First-principles data

Compound; Space group; System; Functional; Remark; Result; measured
WS3; P4/ncc; sheet, 1 layer; HSE06@PBE; -; EA 4.29 eV; -
rhombohedral TiAlC2; R-3m, #166; -; optB88-vdW; -; DOS within ~0.4 eV of EF 0.424 states/eV per atom; -
rhombohedral GaAlNAs(11-20) surface; R3m, #160; 5.3 Å thick layer; GGA-PBE; -; calculated band gap 0.57 eV; -
tetragonal LiTiO2; P4/mmm, #123; H substituting for O (next to 4 Li and 2 Ti), 1 out of 16; GGA-PBEsol; doubtful: it includes the strain energy of another functional's geometry; ΔE_sub 5.18 eV; -
Zr2IrAuSn2; R3m; -; r²SCAN+D3(BJ)-ATM; -; calculated Eg (direct) 1.628 eV; -
trigonal Zr6CO; P312, #149; -; r²SCAN; -; cell volume per atom 18.6 A^3/atom; -
tetragonal LaY2BiSe4; P4/mmm, #123; -; PET-OMat-S (machine-learned potential); -; cell volume per atom 26.5 A^3/atom; -
rhombohedral ordered In0.5Al0.5P0.5Sb0.5; R3m, #160; -; PET-MAD-S 1.6 (machine-learned potential); -; enthalpy of formation -0.34 eV/atom; -
WSe2; -; 2D slab; GGA-PBEsol; -; "length of lattice vector a 3.270 Å; average nearest-neighbor distance 2.523 Å; z_max − z_min of the atomic positions 3.346 Å; average distance between Se and its 3 nearest neighbours 2.523 Å"; -
tetragonal ordered W0.5Mo0.5Ge0.5Si1.5(110) surface; P4mm, #99; 9.1 Å thick layer; PW91; -; DOS within ~0.2 eV of EF 0.476 states/eV per atom; -
monoclinic TiVSi4(001) surface; P2/c, #13; 8.1 Å thick layer; GGA-PBE; -; "average nearest-neighbor distance 2.470 Å; height difference between the highest and lowest nuclei in the film 7.173 Å; min. internuclear distance 2.408 Å"; -
WSSe; R3m; sheet, 2 layers; GGA-PBE; doubtful; valence band maximum below the vacuum level 5.64 eV; -
orthorhombic SnSe; Pnma, #62; 2D slab, 2L; rev-vdW-DF2; -; calculated band gap 0.77 eV; SnSe (alpha phase monolayer, staggered black-phosphorus type, Pnma): band gap 2.12 eV (monolayer, film, 4.2 K, scanning tunneling spectroscopy)
tetragonal Pb2MgMoO6; I4/m, #87; -; AM05; -; cell volume per atom 12.5 A^3/atom; -
3C-SiC(110) surface; -; film thickness: 9.2 Å, termination: H; WC; -; valence band maximum below the vacuum level 5.12 eV; -
tetragonal ordered Ba0.5Ca0.5Cu2O2; I-4m2, #119; -; rigid-ion Morse (force field); doubtful: it relaxed to a cell whose proportions differ from the given one's by over 8%; cell volume per atom 13.8 A^3/atom; -
monoclinic PTeAsSe2; Cm, #8; 2D slab, layer number N = 1; PBE+D3(BJ); doubtful; EA 4.37 eV; -
SnSSe; P2/m; sheet, 5 layers; PBE+D3(BJ); -; conduction-band effective mass 0.51 m_e; -
rhombohedral ScNbPTe2; R3m, #160; 2D slab, 2L; PBE+D3(BJ); -; energy of cleavage 0.63 J m⁻²; -
monoclinic Y6Sc4InGaN12; C2/m, #12; -; HSE; doubtful: it includes the strain energy of another functional's geometry; alloy formation enthalpy from the P2/m parent compounds Y3Sc2InN6 and Y3Sc2GaN6 0.420 meV atom⁻¹; -
trigonal C3Si; P3m1, #156; As substituting for Si, 1 out of 9; SevenNet-l3i5 (machine-learned potential); -; ΔE_sub 1.90 eV; -
TiPtSi2; Pmn21; (100) surface, 8.1 Å film; GGA-PBE; -; work function 4.39 eV; -
MnGaGe; P4/nmm; (100) surface, 3.9 Å film; r²SCAN; -; "DOS within ~0.2 eV of EF 0.481 states/eV per atom; spin polarization near EF -2.40 %; largest atomic spin magnetic moment 3.848 μ_B"; -
BaSr2Sn3O9; P-3m1; -; GGA-PBE; doubtful: the cell and its end members may not have kept one structure; alloy formation enthalpy from the Pm-3m parent compounds BaSnO3 and SrSnO3 1.499 meV atom⁻¹; -
orthorhombic Mg3PAs; Cmme, #67; -; GGA-PBEsol; -; "length of lattice vector a 8.465 Å; unit cell dimension b 8.709 Å; cell length c 6.071 Å; calculated density 2.654 g/cm^3; average nearest-neighbor distance 2.605 Å; average distance between As and its 6 nearest neighbours 2.665 Å"; -
rock-salt LiCl; Fm-3m, #225; -; PBE+D3(BJ); -; cell volume per atom 16.0 A^3/atom; volume 17.00 Å³/atom (diffraction)
trigonal NbW2C2N; P3m1, #156; S substituting for N, 1 out of 4; GGA-PBE; doubtful: it includes the strain energy of another functional's geometry; ΔE_sub 1.86 eV; -
CuAu-ordered Al0.5Ga0.5N; P-4m2, #115; Zn substituting for Al, 1 out of 8; r²SCAN+D3(BJ)-ATM; doubtful: the moment doesn't fit the electron count, so bands are partly filled on this k-mesh; "total magnetization of the cell 0.661 μ_B; largest atomic spin magnetic moment 0.080 μ_B"; -
monoclinic ordered Sb2Se1.5Te1.5; C2/m, #12; -; GGA-PBE; -; calculated band gap 0.00 eV; Sb2Se1.5Te1.5 (alloy): optical gap 0.09 eV (optical properties)
rock-salt ZrN; Fm-3m, #225; Nb substituting for Zr, 1 out of 16; GGA-PBEsol; -; "length of lattice vector a 4.543 Å; mean dopant-site bond length (CN = 6) 2.272 Å; relative change in volume per atom -0.724 %"; -
monoclinic ordered Ga0.75Al0.25N; Pm, #6; -; r²SCAN+D3(BJ); -; "calculated largest energy gap near the Fermi level 2.929 eV; calculated HOMO-LUMO energy gap ΔEHL 2.929 eV"; Ga0.75Al0.25N (alloy, P63mc): band gap 3.95 eV (film, 106 nm, 300 K, spectroscopic ellipsometry)
FeNiB2; Amm2; (010) surface, 5.7 Å film; GGA-PBEsol; -; net spin moment 0.20 Bohr magnetons per atom; -